DFT results

* Al2TaNbO8 [Cmmm]: PBEsol effective mass of electrons 0.85 mₑ
* LiSbF2Br2 [Pmn21], (100) surface, 7.8 Å film: rSCAN (remark: doubtful: it includes the strain energy of another functional's geometry) specific surface energy 0.0 J/m^2
* SnSe2 [I-42d], (110) surface, 8.2 Å film: HSE06@PBE ionization potential (IP) 6.5 eV
* ordered Hf$_{0.5}$Ti$_{0.5}$N [P4/mmm], oxygen incorporated on the nitrogen sublattice (O$_{\mathrm{N}}$) (next to 2 Hf and 4 Ti), 1 in every 16 substituted: PBEsol average DOS within approximately ±0.4 eV of the Fermi level 0.382 states/eV per atom
* L12 Ni$_{3}$Mn, (111)-oriented surface, film 8.1 angstroms in thickness: LDA electron work function 4.9 eV
* ordered Ga$_{0.4}$Al$_{0.6}$Sb [Cm], (010)-oriented surface, film 6.6 angstroms in thickness: PBE specific surface energy 0.5 J/m^2
* Nb$_{3}$CN$_{2}$ [P$\bar{6}$m2], neutral carbon-on-nitrogen antisite defect (C$_{\mathrm{N}}$), 24-atom supercell: rev-vdW-DF2 average DOS within approximately ±0.4 eV of the Fermi level 0.435 states/eV per atom
* tantalum nitride (TaN) [P$\bar{6}$2m], (10$\bar{1}$0)-oriented surface, film 7.5 angstroms in thickness: PBEsol average DOS within approximately ±0.2 eV of the Fermi level 0.385 states/eV per atom
* YSc2N3 [P-3m1]: PBEsol E$_{form}$ -2.0 eV atom⁻¹
* InGaAlSb3 [Imm2], (010) surface, 4.4 Å film: PBEsol conduction band minimum below the vacuum level 4.1 eV
* ZnMgSSe [P3m1], (11$\bar{2}$0)-oriented surface, film 6.1 angstroms in thickness: LDA specific surface energy 0.5 J/m^2
* MgAl$_{2}$ intermetallic [P$\bar{3}$m1], (0001)-oriented surface, film 21.5 angstroms in thickness: PBEsol ⟨d$_{NN}$⟩ 2.901 angstrom, z$_{max}$ − z$_{min}$ of the slab's atomic positions 19.27 angstrom, minimum atomic pair distance r$_{min}$ 2.826 angstrom
* CoAl$_{2}$ intermetallic [P$\bar{3}$m1], (11$\bar{2}$0)-oriented surface, film 6.9 angstroms in thickness: MACE-MPA-0 (machine-learned potential) specific surface energy 1.6 J/m^2
* niobium antimonide (NbSb$_{2}$) [C2/m], (010)-oriented surface, film 5.4 angstroms in thickness: PBEsol ⟨d$_{NN}$⟩ 2.747 angstrom, z$_{max}$ − z$_{min}$ of the slab's atomic positions 4.154 angstrom, minimum atomic pair distance r$_{min}$ 2.579 angstrom
* WMo7N8 [Pmm2], neutral N vacancy (site 3 of 4), 32-atom cell, from the pure elements: PBEsol energy of formation 1.7 eV
* MoNbS$_{2}$Se$_{2}$ [Pm]: GFN1-xTB (tight binding) average DOS within approximately ±0.4 eV of the Fermi level 0.648 states/eV per atom
* Fe$_{2}$Ni$_{3}$ intermetallic [C2/m], (100)-oriented surface, film 7.2 angstroms in thickness: PBEsol ⟨d$_{NN}$⟩ 2.395 angstrom, z$_{max}$ − z$_{min}$ of the slab's atomic positions 6.163 angstrom, minimum atomic pair distance r$_{min}$ 2.369 angstrom
* SnGe [R-3m]: PBE average DOS within approximately ±0.2 eV of the Fermi level 0.145 states/eV per atom
* beta-Si$_{3}$N$_{4}$ [P6$_{3}$/m], germanium incorporated on the nitrogen sublattice (Ge$_{\mathrm{N}}$) (site 1 of 2), 1 in every 16 substituted: PBE+D3(BJ) (remark: doubtful) total magnetic moment per cell 0.333 μB, maximum site-projected spin moment 0.056 μB
* tantalum niobium nitride (Ta$_{2}$NbN$_{3}$) [P$\bar{6}$2m], (10$\bar{1}$0)-oriented surface, film 18.0 angstroms in thickness: PBE (remark: doubtful: it includes the strain energy of another functional's geometry) specific surface energy 3.2 J/m^2
* ordered In$_{0.5}$Al$_{0.5}$Sb [P3m1]: LDA calculated largest spacing between adjacent energy levels near the Fermi level 0.227 eV, calculated gap between the highest occupied and lowest unoccupied levels 0.227 eV
* Ni, (111) film, ≈12-Å-thick layer: PBEsol net spin moment 0.7 μB/atom
* GaAl$_{2}$P$_{2}$As [P3m1], (11$\bar{2}$0)-oriented surface, film 7.8 angstroms in thickness: MACE-MPA-0+D3(BJ) (machine-learned potential) specific surface energy 1.0 J/m^2
* Ge$_{2}$Si [Pmn2$_{1}$], (100)-oriented surface, 6.0 Å layer with hydrogen surface passivation: TPSS ionization potential (IP) 4.8 eV
* Au$_{3}$CuSn$_{4}$ intermetallic [C2/m], (100)-oriented surface, film 11.0 angstroms in thickness: PBE electron work function 4.5 eV
* tin iridium oxide (SnIrO$_{4}$) [I4$_{1}$md], (110)-oriented surface, film 9.3 angstroms in thickness: PBE conduction band minimum below the vacuum level 6.2 eV
* W$_{3}$NbS$_{4}$Se$_{4}$, sheet: LDA (remark: doubtful: it includes the strain energy of another functional's geometry) E$_{form}$ -0.8 eV atom⁻¹
* ordered W$_{0.5}$Mo$_{0.5}$Si$_{2}$ [P2], neutral tungsten-on-molybdenum antisite defect (W$_{\mathrm{Mo}}$) (site 2 of 3), supercell size: 36 atoms, reference: pure elements: PBEsol energy of formation 0.6 eV
* CdHg4ZnSe3Te3 [Cm]: SevenNet-l3i5 (machine-learned potential) volume 32 Å³ per atom
* NaBa2ReO6 [Fm-3m]: PBEsol one-third of the trace of the high-frequency dielectric tensor 4.543, n$_{avg}$ (long-wavelength limit, mean over directions) 2.131, Δn (n$_{e}$ − n$_{o}$) 0.000
* wurtzite GaP [P6$_{3}$mc], (11$\bar{2}$0)-oriented surface, film 3.8 angstroms in thickness: HSE06@PBE calculated band gap E$_{g}$ 2.7 eV; vs observed: GaP (wurtzite, P63mc): band gap = 2.13 eV (nanostructure, 4 K)
* pyrite-type RuS$_{2}$, (001)-oriented surface, film 11.2 angstroms in thickness: HSE06 conduction band minimum below the vacuum level 3.8 eV